Simulation summary

According to MEAM (force field), MnFe2 in P-3m1 (-3% biaxial strain in the (0001) plane) has a cell volume per atom of 11.6 Å³/atom.

When unstrained MgF2 (P42/mnm) is measured, the band gap is 12.4 eV (reflectance). According to GGA-PBEsol, rutile-type magnesium difluoride (on the lattice of FeF2) has a theoretical smallest direct gap of 6.272 eV.

According to HSE06, TiWO5 in C2, no. 5 has a theoretical smallest direct gap of 3.473 eV.

At the r2SCAN+D3(BJ) level, beta-tetrabromosilane (at 1 GPa) shows an electron effective mass m* of 0.70 m_0.